Computed values

1. pyrite-type PdSe₂, beryllium-on-palladium substitution (Be_Pd), 1 out of 8: B3LYP (remark: doubtful) computed widest gap near the Fermi level 0.453 eV, computed gap between filled and empty levels 0.453 eV; vs measured: undoped PdSe2 (layered pentagonal, Pbca): band gap = 0.5 eV (optical transmission and reflection)
2. Mg₃Nb₆O₁₁ (P3̄m1, no. 164), tungsten-on-niobium substitution (W_Nb), 1 out of 12: hybrid DFT (HSE06) computed widest gap near the Fermi level 0.501 eV